{"formula": "γ-dicalcium silicate", "case": "-1.5% (001) biaxial strain", "xc": "r2SCAN", "cell volume per atom [Å³ per atom]": 13.5, "measured": "unstrained Ca2SiO4 (Pnma): volume = 13.72 Å³/atom (diffraction)"}
{"formula": "cubic CsW2N6", "sg": "Fd-3m", "case": "lattice parameters set to CsW2O6 values", "xc": "PBE", "mean density of states in a window of roughly ±0.4 eV centred on EF [states/eV per atom]": 0.941}
{"formula": "tetragonal VFe3N", "sg": "P4/mmm", "case": "-0.5% (110) biaxial strain", "xc": "PBEsol", "remark": "doubtful", "lattice parameter a [Å]": 3.658, "cell length c [Å]": 3.813, "volumetric mass density [g/cm^3]": 7.564, "average nearest-neighbor distance ⟨dNN⟩ [Å]": 1.994, "shortest V nearest-neighbour distance [Å]": 1.907, "d_max from V to its first coordination shell [Å]": 1.907}
{"formula": "hcp cobalt", "case": "-4.5% (0001) biaxial strain", "xc": "MEAM (force field)", "E(ε) − E(0) [meV/atom]": 61.02, "avg. in-plane stress (+ = tension) [GPa]": -21.55}
{"formula": "VReS2Te2", "sg": "P-6m2", "case": "+1.5% biaxial strain in the (0001) plane, other dimensions held", "xc": "r2SCAN+rVV10", "mean density of states in a window of roughly ±0.2 eV centred on EF [states/eV per atom]": 0.623}
{"formula": "Zn2GaSi", "sg": "Fm-3m", "case": "at 4 GPa", "xc": "r2SCAN", "remark": "doubtful: the k-mesh, or the interpolation on it, may be too coarse", "mean density of states in a window of roughly ±0.2 eV centred on EF [states/eV per atom]": 0.404, "avg. Fermi velocity vF [10⁵ m/s]": 11.61}
{"formula": "Zn2SSe", "sg": "P3m1", "case": "+2% biaxial strain in the (0001) plane", "xc": "PET-OMat-S (machine-learned potential)", "cell volume per atom [Å³ per atom]": 22.5}
{"formula": "trigonal Sc2Ge2Te5", "sg": "P-3m1", "case": "-3.6% uniaxial deformation along [0001]", "xc": "GLLB-SC", "electron band mass [m₀]": 0.38}